Simulation summary

PET-OMAD-S (machine-learned potential) run on In4AlP5 (R3m) finished: energy of formation = -0.26 eV per atom
DFT (LDA) run on Ge2SbScS5 (#156) (remark: doubtful: it includes the strain energy of another functional's geometry) finished: energy of formation = -0.79 eV per atom
rev-vdW-DF2 run on Ge4STe3 (Pm) finished: energy of formation = -0.14 eV per atom
MACE-MPA-0 (machine-learned potential) run on ordered TiGa0.75Al0.25 (#47) finished: energy of formation = -0.46 eV per atom
SevenNet-0 (machine-learned potential) run on Ba2LaRuO6 (#148) finished: energy of formation = -2.41 eV per atom
DFT (LDA) run on Hf3ZrN2 (Imma) (remark: doubtful: it includes the strain energy of another functional's geometry) finished: energy of formation = -1.66 eV per atom
PET-OMAD-S (machine-learned potential) run on B4PAsSb2 (#8) finished: energy of formation = 0.13 eV per atom
DFT-PBE run on Ag2AlBZrO6 (R3m) finished: energy of formation = -1.95 eV per atom
MACE-MPA-0 (machine-learned potential) run on Pd8In3Sn (#187) finished: energy of formation = -0.50 eV per atom
PET-OMat-S (machine-learned potential) run on copper antimony disulphide (#156) finished: energy of formation = -0.03 eV per atom [observed: CuSbS2 (Pnma): formation enthalpy = -119 kJ/mol, or -0.308 eV/atom (298 K, EMF)]
SCAN run on ordered Ge0.375Si0.625 (#35) finished: energy of formation = 0.02 eV per atom
DFT-PBE run on lithium gallium diselenide (#72) finished: energy of formation = -0.84 eV per atom
PET-OMat-S (machine-learned potential) run on TiPtAl2 (Fm-3m) finished: energy of formation = -0.62 eV per atom
MACE-MPA-0 (machine-learned potential) run on Fe3Ni5 (Pmm2) finished: energy of formation = -0.02 eV per atom
WC run on Li2SeO3 (#9) (remark: doubtful: it includes the strain energy of another functional's geometry) finished: energy of formation = -1.53 eV per atom [observed: Li2SeO3 (phase not stated): formation enthalpy = -1031.8 kJ/mol (298 K, solution calorimetry)]
rSCAN run on Sn4PbGe5 (#160) finished: energy of formation = 0.11 eV per atom
PET-OMAD-S (machine-learned potential) run on Pt2InSb (Pmn21) finished: energy of formation = -0.42 eV per atom
DFT-r2SCAN run on HfTaTi2Si4 (#47) (remark: doubtful: it includes the strain energy of another functional's geometry) finished: energy of formation = -0.41 eV per atom
DFT (LDA) run on Ga5AlP6 (#6) (remark: doubtful: it includes the strain energy of another functional's geometry) finished: energy of formation = -0.42 eV per atom
MACE-MPA-0+D3(BJ) (machine-learned potential) run on GaYO3 (P3m1) finished: energy of formation = -2.75 eV per atom
PET-OMat-S (machine-learned potential) run on WCoAl10 (R-3) finished: energy of formation = -0.12 eV per atom
DFT-PBEsol run on LiNi2Tl (#194) finished: energy of formation = 0.05 eV per atom
DFT-PBE run on Sc2InY2N5 (#71) (remark: doubtful: it includes the strain energy of another functional's geometry) finished: energy of formation = -1.33 eV per atom
DFT-r2SCAN run on InGaS3 (#155) finished: energy of formation = -0.69 eV per atom
DFT-PBEsol run on Ba2MnMoO6 (#123) finished: energy of formation = -2.45 eV per atom
DFT (LDA) run on SnGeC14 (P-4m2) finished: energy of formation = 0.97 eV per atom
PET-OMAD-S (machine-learned potential) run on ZrHf2TiSi4 (#25) finished: energy of formation = -0.57 eV per atom
PET-MAD-S 1.6 (machine-learned potential) run on boron nitride (#187) (remark: doubtful: it includes the strain energy of another functional's geometry) finished: energy of formation = -1.41 eV per atom [observed: BN (P63/mmc): formation enthalpy = -250 kJ/mol (298 K, NIST-JANAF thermochemical tables)]
PET-OMAD-S (machine-learned potential) run on ordered Cu3Al0.5Ga0.5 (#25) finished: energy of formation = -0.17 eV per atom
SevenNet-l3i5 (machine-learned potential) run on YInN2 (#141) finished: energy of formation = -0.73 eV per atom
DFT-PBE run on ordered Ta1.5Nb0.5Se5 (#6) (remark: doubtful: it includes the strain energy of another functional's geometry) finished: energy of formation = -0.45 eV per atom
DFT-PBE run on Ta2MoSe8 (#65) finished: energy of formation = -0.23 eV per atom